Calculated properties

Task: estimate the PBE result for the (0001) surface of CaMg2Sb2 in P-3m1 (7.5 Å film).
Answer: valence band maximum below the vacuum level 3.74 eV

Experimentally, bulk YTaO4 (C2/c) has an optical gap of 5.0 eV (single crystal, absorption edge from Tauc plots of polarized transmittance).
Q: What does HSE06@PBE give for a (010) slab of M'-type yttrium tantalate (10.8 Å thin film)?
A: The calculated direct gap E_g,dir is 6.168 eV.

Q: What does MACE-MPA-0 (machine-learned potential) give for a neutral nitrogen monovacancy (site 2 of 3) in Hf2Ti6CN7 in I4/mmm (32-site supercell, all Δμ = 0 relative to the elemental phases)?
A: The energy of formation is 2.85 eV.

Task: estimate the optB88-vdW result for P substituting for Te (site 4 of 4) in WMoTe4 in P21/m (12.5% P).
Answer: electronic DOS in a window of about ±0.4 eV centered on the Fermi energy 0.389 states/eV per atom

Q: What does mBJ give for RbK2B2Ta3O12 in Amm2?
A: The electron band mass is 0.73 m0.

Q: What does r²SCAN give for a (100) slab of AgNiIn in I4mm (9.4 Å thin film)?
A: The E_vac − E_F is 4.25 eV.

Q: What does PBE give for a copper substitutional on silver in silver indium telluride in R3m (substituted fraction x = 1/7)?
A: The a is 4.631 Å, the unit-cell edge length c is 22.34 Å, the average of the 4 shortest interatomic distances from the doping site is 2.606 Å and the change in cell volume per atom is -1.827 %.

Task: estimate the PBEsol result for Cd4S3O in P-43m.
Answer: mixing enthalpy with respect to F-43m CdO and F-43m CdS 39.89 meV/atom